Task: estimate the r2SCAN+rVV10 result for SrCaIBr3 (P21).
Answer: wavenumber of the lowest optical phonon at the Γ point 43 cm^-1, frequency of the highest optical mode at the Γ point (LO–TO splitting included) 218 cm^-1 and average polar-mode frequency ⟨ω⟩ 102 cm^-1

Q: What does r2SCAN+rVV10 give for ZnSnSb₂ (I4̄2d)?
A: The crystal density is 5.72 g/cm³, the E_compound − E_competing phases is -41 meV/atom and the atomization energy per atom is 2.77 eV per atom.
In the lab, it shows a density of 5.752 g/cm³ (chalcopyrite, X-ray).

Task: estimate the r2SCAN+rVV10 result for CsSnBr₂Cl (Pmc2₁).
Answer: net magnetic moment μ 0.00 μB per atom

Task: estimate the r2SCAN+rVV10 result for GeBr (P3̄m1).
Answer: net magnetic moment μ 0.00 μB per atom

Task: estimate the HSE06 result for RbSrBi (Pnma).
Answer: computed smallest valence-to-conduction band separation at the same k-point 1.29 eV

Q: What does HSE06 give for Cs₂NiI₆ (I4/mmm)?
A: The computed energy gap is 0.93 eV.

Q: What does PBEsol with the coupling to phonons give for YbCd₂ (P6₃/mmc)?
A: The Sommerfeld constant γ is 5.43 mJ/(mol K²).

Task: estimate the r2SCAN result for CuInGa3 (I4mm).
Answer: E_form 0.00 eV per atom

Task: estimate the phonons alone in PBEsol, at 300 K result for Th3IrZn3Ga2 (P-62m).
Answer: electron λ_mfp(300 K) 3.9 nm

Task: estimate the r2SCAN+rVV10 result for Rb₃LuP₂ (Ibam).
Answer: Fröhlich α_e 1.83, binding energy of the large electron polaron 38.1 meV, Fröhlich coupling constant for holes 2.89, large-polaron binding energy E_p (holes) 61.3 meV, average LO phonon energy 20 meV and static relative permittivity ε_s entering the polaron model 10.2

Q: What does isotropic Eliashberg theory in PBEsol give for NaSn₂Sb₂ (R3̄m)?
A: The superconducting critical temperature T_c from the isotropic Eliashberg equations is 2.2 K.

Task: estimate the r2SCAN result for CaAlBS4 (I-4).
Answer: incompressibility 50 GPa

Task: estimate the HSE06 result for KCaI₃ (Cmcm).
Answer: computed smallest valence-to-conduction band separation at the same k-point 4.77 eV and computed SOC-corrected band gap 4.31 eV

Q: What does r2SCAN give for NiPtInSb (P3m1)?
A: The intrinsic resistivity at 300 K is 8.3 μΩ cm.

Task: estimate the PBEsol result for CsPbClF₂ (P3m1).
Answer: minimum principal strain per unit electric field along the polar axis -1.3 pC/N, largest squared coupling factor of the thickness-shear mode 11.5 %, maximum e31,f 0.55 C m⁻² and maximum piezoelectric energy-harvesting FOM (e31,f)²/(ε_0ε_r) 2.2 GPa

Task: estimate the DD-r2SCANH result for Mg2TiO4 (P4122).
Answer: energy by which the lowest direct gap exceeds the band gap with the DD-r2SCANH functional 0.00 eV

Task: estimate the r2SCAN result for Ba₆AgInN₂ (Cm).
Answer: E_form -0.52 eV per atom

Task: estimate the DD-r2SCANH with spin-orbit coupling result for SrB₄O₇ (Pmn2₁).
Answer: energy by which the lowest direct gap exceeds the band gap with the DD-r2SCANH functional 0.36 eV

Q: What does r2SCAN+D4 give for TeO₂ (P2₁2₁2₁)?
A: The net magnetic moment μ is 0.00 μB per atom.

Task: estimate the HSE06 result for defect chalcopyrite MnGa₂Se₄.
Answer: computed smallest valence-to-conduction band separation at the same k-point 2.76 eV
In experiments on it, the band gap is 2.5 eV (single crystal, 298 K, optical absorption edge).

Q: What does r2SCAN+rVV10 give for PbZn2PI3 (Amm2)?
A: The atomic volume is 34.0 Å³/atom.

Q: What does r2SCAN+rVV10 give for Cs₂NaAsI₆ (Fm3̄m)?
A: The atomic volume is 41.6 Å³/atom.

Q: What does r2SCAN give for Li3Cu3N2 (R32)?
A: The net magnetic moment μ is 0.00 μB per atom.

Task: estimate the PBEsol, fully quasi-harmonic result for NdRe₆Si₂ (I4/mmm).
Answer: mean linear thermal expansion coefficient at room temperature (full QHA, PBEsol) 5.2 10⁻⁶/K